First-principles data

Q: What does G0W0@r²SCAN give for Cu2 Rb2 S4 Ti1 (P4_2/mcm) (r2SCAN-optimized structure)?
A: The calculated band gap is 3.0 eV.
In experiments on it, the band gap is 2.19 eV (optical absorption).

Q: What does G0W0@r²SCAN give for ordered Ba0.5Sr0.5TiO3 (Fm-3m) (r2SCAN-optimized structure)?
A: The calculated band gap is 3.3 eV.
When Ba0.5Sr0.5TiO3 (alloy, Pm-3m) is measured, the band gap is 3.46 eV (film, optical absorption edge).

Task: estimate the GW (G0W0@r²SCAN) result for Cu1 Se1 Sr1 Te2 Y1 (Cmcm).
Answer: calculated band gap 1.7 eV

Q: What does GW (G0W0@r²SCAN) give for Ag1 As1 Mg1 O4 (I-4)?
A: The calculated band gap is 5.0 eV.

Task: estimate the HSE06 result for Cs1 Mn1 N2 (Cmce).
Answer: calculated band gap 0.2 eV

Task: estimate the GW (G0W0@r²SCAN) result for Cu2 S2 Se2 Si1 Zn1 (Fmm2).
Answer: calculated band gap 2.1 eV

Task: estimate the HSE06 result for Na3MnNp3S8 (R-3m).
Answer: calculated band gap 0.8 eV

Q: What does GW (G0W0@r²SCAN) give for orthorhombic silver indium sulfide?
A: The calculated band gap is 1.9 eV.
Measurements on AgInS2 (Pna21) find a band gap of 1.98 eV (300 K, polarized electroreflectance).

Q: What does GW (G0W0@r²SCAN) give for Ba1 La2 O10 Ti3 (Cmcm)?
A: The calculated band gap is 3.8 eV.
In experiments on Ba1 La2 O10 Ti3 (C222), the band gap is 3.33 eV (powder, diffuse reflectance).

Q: What does HSE06 give for F9 Ga1 K3 Li2 (P-3m1)?
A: The calculated band gap is 0.2 eV.

Task: estimate the GW (G0W0@r²SCAN) result for Cu2 Sc1 Te4 Y1 (P2/m).
Answer: calculated band gap 0.9 eV

Q: What does G0W0@HSE06 give for monazite-type strontium chromate (r2SCAN-optimized structure)?
A: The calculated band gap is 5.4 eV.
Experiment gives it a band gap of 2.44 eV (powder, UV-visible diffuse reflectance).

Task: estimate the HSE06 result for Cr1 Na3 Pu2 Te6 (C2/m).
Answer: calculated band gap 0.9 eV

Task: estimate the HSE06 result for Cr5 Mg1 Se8 (F-43m).
Answer: calculated band gap 0.5 eV

Q: What does GW (G0W0@r²SCAN) give for Cu1 In1 S3 Zr1 (Cmcm)?
A: The calculated band gap is 1.4 eV.

Q: What does GW (G0W0@r²SCAN) give for As2 S1 Te2 (P-1)?
A: The calculated band gap is 0.9 eV.

Task: estimate the GW (G0W0@r²SCAN) result for Cu2 O2 S1 Se1 Y2 (P4mm).
Answer: calculated band gap 2.7 eV

Q: What does HSE06 give for Ag1 F9 K3 Zn2 (P-3m1)?
A: The calculated band gap is 1.2 eV.

Q: What does GW (G0W0@HSE06) give for Cu2ZnSnTeSe3 (Cm)?
A: The calculated band gap is 0.8 eV.

Q: What does G0W0@HSE06 give for Ag1 Br6 Cs2 Tl1 (Fm-3m) (geometry optimized with HSE06)?
A: The calculated band gap is 0.9 eV.
When Ag1 Br6 Cs2 Tl1 (Fm-3m) is measured, the band gap is 0.95 eV.

Q: What does GW (G0W0@HSE06) give for Ag1 Cu1 Ge1 Se3 (Cc)?
A: The calculated band gap is 0.5 eV.

Task: estimate the GW (G0W0@r²SCAN) result for B1 Cu2 Ga1 S4 (I-4).
Answer: calculated band gap 3.1 eV

Task: estimate the G0W0@HSE06 result for Ag2MoI4O14 (C2/c) (on the r2SCAN structure).
Answer: calculated band gap 4.4 eV

Q: What does HSE06 give for Cs1 F7 Yb2 (Cmmm)?
A: The calculated band gap is 6.5 eV.

Task: estimate the optB86b-vdW result for tetragonal thallium indium ditelluride.
Answer: calculated band gap 0.3 eV
Measurements on it find a band gap of 0.86 eV (indirect).

Q: What does HSE06 give for F8 Hf1 Li2 Na1 (I-4)?
A: The calculated band gap is 0.2 eV.

Task: estimate the HSE06 result for Cs2RbZnF6 (Fm-3m).
Answer: calculated band gap 0.8 eV

Task: estimate the HSE06+D3 result for LiTi2O4 spinel.
Answer: calculated band gap 0.6 eV

Q: What does HSE06 give for O12 Ru2 Sr6 Ti1 (C2/m)?
A: The calculated band gap is 1.5 eV.

Q: What does G0W0@HSE06 give for Cu3 K3 S7 Th2 (Cmcm) (r2SCAN-optimized structure)?
A: The calculated band gap is 2.9 eV.
When it is measured, the optical gap is 2.49 eV (at an unstated temperature, by optical spectroscopy).

Q: What does GW (G0W0@r²SCAN) give for wurtzite-stannite copper zinc germanium sulfide?
A: The calculated band gap is 1.8 eV.
When Cu2ZnGeS4 (Pmn21) is measured, the band gap is 2.1 eV (orthorhombic).

Q: What does r2SCAN give for Ba4 In3 Pd2 (C2/m)?
A: The calculated band gap is 0.0 eV.